DFT results

crystal; symmetry; system; theory; result; experiment
(112̄3) hexagonal Zr₂Fe₃Si surface; P6₃/mmc; -; r²SCAN; γ_surf 2.43 J/m^2; -
hexagonal LaPd₅; P6/mmm; -; r²SCAN; volume 18.4 Å³ per atom; volume 17.97 Å³/atom (diffraction)
cubic ScHf₃N₄; Pm3̄m; -; r²SCAN; "highest Γ-point phonon frequency without LO–TO splitting 510 cm-1; minimum optical vibrational frequency 150 cm-1; ν(Sc) for oscillation in unison with its own images 297.7 cm-1"; -
(101̄4) rhombohedral Ta₆C₃N surface; R3; -; r²SCAN; γ_surf 2.91 J/m^2; -
monoclinic PZN; Cm; -; r²SCAN; net magnetization 0.00 μB/atom; -
orthorhombic K₂CuNbS₄; Fddd; -; r2SCAN's bands fitted to HSE06's (with spin-orbit coupling); SOC-included HSE06 gap of the input bands 2.98 eV; -
Cu3(AsO4)2; P-1; -; r2SCAN+U; "rigidity modulus 42 GPa; elastic modulus 106 GPa"; -
tetragonal MgHgTe₂; I4̄2d; temperature: 300; r²SCAN; "lattice thermal conductivity along [001] at 300 K obtained by solving the BTE with r2SCAN force constants 0.81 W/m·K; lattice thermal conductivity enhancement on isotopic purification at 300 K (r2SCAN) 0.91 %"; -
orthorhombic Zr₄SiC₃; Cmcm; -; r²SCAN; "crystallographic density Dx 6.21 g/cm^3; decomposition energy ΔEd (compound minus competing phases) 120 meV/atom; cohesive energy (E_coh) 7.16 eV atom⁻¹; N(EF) 0.15 per eV per atom"; -
monoclinic Pb₄TiO₆; Cc; -; HSE06; calculated direct gap Eg^dir 3.37 eV; -
D022 titanium trialuminide; -; spin-orbit: if heavy; anisotropic Eliashberg theory in r2SCAN; superconducting transition temperature from anisotropic Eliashberg theory in r2SCAN, including any correction for spin-orbit coupling 0.0 K; -
monoclinic Al₄GeO₈; C2/m; -; a photodiode's simulation (drift-diffusion, with HSE06's gap and AMSET on r2SCAN's bands); "photodiode 3 dB bandwidth 0.84 GHz; bandwidth-efficiency product (BEP) 0.13 GHz; saturation photocurrent density 197.6 A/cm²; QE (λ = 193 nm) 16 %"; -
orthorhombic Mg₄ZnSe₅; Cmc2₁; -; r²SCAN; "rigidity modulus 19 GPa; elastic modulus 51 GPa"; -
(102) tetragonal Sr₅Bi₂O₂ surface; P4/mmm; -; r²SCAN; γ_surf 0.67 J/m^2; -
trigonal ZrSnSe₄; P3̄m1; temperature: 900, bands: hse06, carriers: electrons, doping: 19; strained cells' stresses (r2SCAN); longitudinal modulus used as AMSET input 45 GPa; -
AgMg2InS4; Cm; -; r2SCAN+rVV10; r2SCAN Boltzmann-transport lattice thermal conductivity κl along the best-conducting direction at 300 K 2.36 W/m·K; -
tetragonal copper aluminium ditelluride; I4̄2d; -; r2SCANh; net magnetization 0.00 μB/atom; -
tetragonal NdZnAsO; P4/nmm; -; HSE06; "HSE06 lattice thermal conductivity in the a direction at 300 K from the phonon BTE 7.89 W/m·K; bb component of the lattice thermal conductivity tensor at 300 K (BTE with HSE06 force constants) 7.89 W/m·K; κL,c (300 K, BTE, HSE06) 2.86 W/m·K; phonon mean free path at 50% cumulative lattice thermal conductivity at 300 K (BTE, HSE06) 19.1 nm; isotopically pure mean κL at 300 K (HSE06, BTE) 6.30 W/m·K; fractional four-phonon scattering rate Γ4/Γ_tot of heat-carrying phonons at 300 K from the HSE06 Boltzmann transport equation (BTE) 8.0 %"; -
(201̄) monoclinic NdCuAg surface; C2/m; -; r²SCAN; E_vac − EF 2.82 eV; -
(001) monoclinic Sn₂As₂Te₅ surface; Cm; -; r2SCAN+rVV10; γ_surf 0.18 J/m^2; -
MgHg2CdSe4; I-42m; -; r²SCAN; electron effective mass m* 0.09 m_0; -
tetragonal Rb₂CdGeTe₄; I4̄2m; -; r²SCAN; "crystallographic density Dx 4.96 g/cm^3; decomposition energy ΔEd (compound minus competing phases) -13 meV/atom; cohesive energy (E_coh) 2.68 eV atom⁻¹"; -
orthorhombic Pd₅Al₃; Pbam; -; r²SCAN; enthalpy of formation -0.85 eV atom⁻¹; -
TmCuTe2; R-3m; temperature: 300, grain: 20, mass of: Cu, mass: 109.0; Boltzmann equation in the hybrid HSE06, with Cu's mass set to 109; "relative coherence contribution to the lattice thermal conductivity at 300 K (BTE, HSE06, mass of one element modified) 4.00 %; HSE06-BTE ratio of four-phonon to total scattering for heat-conducting modes at T = 300 K, with the mass of one atomic species altered 25.0 %; median mean free path for heat conduction at 300 K from the phonon Boltzmann equation with HSE06 and a modified mass for one element 35.5 nm; a-axis lattice thermal conductivity at 300 K (BTE, HSE06, atomic mass of one element modified) 1.88 W/m·K; BTE-calculated LTC along the b axis at 300 K using the HSE06 hybrid functional with one element assigned a different mass 1.88 W/m·K; lattice thermal conductivity along the c axis at 300 K (BTE, HSE06) with the atomic mass of one element altered 2.28 W/m·K"; -